DFT-r2SCAN predicts that NbTa$_2$Si$_9$C$_{12}$ (No. 157) has a D(E) averaged from about 0.4 eV below to about 0.4 eV above E$_F$ of 0.249 states/eV per atom.
PBE+D3(BJ) gives a neutral S interstitial in NbSnS4 (P2/m) (24-atom cell) a largest displacement magnitude among host-lattice atoms of 1.004 Å.
DFT-PBEsol gives an oxygen substitutional on nitrogen in Ti$_4$CN (No. 119) (1 out of 5) a D(E) averaged from about 0.4 eV below to about 0.4 eV above E$_F$ of 0.564 states/eV per atom.
DFT-PBEsol gives an iron substitutional on gallium in AlGaNP (No. 156) (1 out of 9) a unit cell dimension a of 3.483 Å, a lattice parameter c of 5.828 Å, a mean dopant–neighbour distance over the 4 closest atoms of 2.168 Å and a ΔV/V (per-atom volumes) of -0.822 %.
In experiments on bulk GaAs0.6P0.4 (alloy, F-43m), the band gap is 1.91 eV (300 K). HSE06@PBE predicts that the (010) surface of Ga5P2As3 (Cm) (5.9 Å film) has a calculated bandgap energy of 0.83 eV.
MACE-MPA-0 (machine-learned potential) gives a neutral N vacancy in Si2N2O (Cmc21) (30-atom cell, from the pure elements) a formation enthalpy of 4.78 eV.
revTPSS predicts that a gold substitutional on ruthenium in NiRuSi$_4$ (No. 123) (1 out of 4) has a D(E) averaged from about 0.4 eV below to about 0.4 eV above E$_F$ of 0.258 states/eV per atom.
SevenNet-0 (machine-learned potential) predicts that a gallium substitutional on zinc (site 1 of 2) in Zn$_2$MgO$_3$ (No. 156) (1 out of 8) has an energy of substitution of -0.01 eV.